Simulation summary

Sc$_4$N$_3$ (space group Pm$\bar{3}$m, #221) by SCAN+rVV10 → theoretical band gap 0.00 eV
ordered PbSe$_{0.6}$Te$_{0.4}$ (space group R3m, #160) by MACE-MPA-0 (machine-learned potential) (remark: without LO-TO splitting) → highest zone-center phonon frequency 146 cm⁻¹
PdCaF$_6$ (space group Fm$\bar{3}$m, #225), (111)-plane biaxial strain: +3% by GGA-PBEsol → theoretical band gap 1.97 eV
Ge$_2$Sn$_3$S$_4$Se$_6$ (space group P3m1, #156) by rVV10 → elastic constant C44 7.16 GPa, Poisson's ratio (Hill average) 0.319
Li2RaPbSe4 (space group I-42m), on the lattice of Li2RaGeSe4 by r²SCAN (remark: doubtful) → mean electronic relative permittivity 6.346, long-wavelength refractive index (mean over directions) 2.519
Ag$_2$Te$_2$Se (space group C2/m, #12), sheared by +1.2% between the [100] and [010] axes by PBEsol+SOC → density of states within about 0.2 eV of the Fermi level 0.525 states/eV per atom
SnSbSe3 (space group R-3) by rVV10 → shear modulus (Hill average) 13.70 GPa, Young's modulus (Hill average) 35.78 GPa, elastic constant C11 66.95 GPa, elastic constant C12 24.29 GPa, elastic constant C13 18.56 GPa, elastic constant C33 35.38 GPa
SrZnO$_2$ (strontium zinc oxide) (space group Cmcm, #63) by HSE → theoretical band gap 3.77 eV [lab value: SrZnO2 (Pnma): band gap = 3.95 eV (nanostructure, optical absorption edge)]
AlSiCN (space group P3m1, #156), -1.6% axial strain in the [11$\bar{2}$0] direction by r²SCAN → theoretical smallest direct gap 4.760 eV
ferruccite (NaBF4) (space group Cmcm), at 4.5 GPa by PET-OMat-S (machine-learned potential) → volume 11.1 Å³ per atom [lab value: NaBF4 (Cmcm) at ambient pressure: volume = 12.11 Å³/atom (diffraction)]
AcLaLi$_4$K$_2$As$_4$ (space group C2/m, #12), (001)-plane biaxial strain: -0.5% by GGA-PBEsol → volume 24.5 Å³ per atom
Na2YBiTe4 (space group P2/m), +1% biaxial strain in the (100) plane by GGA-PBEsol → static dielectric constant 24.1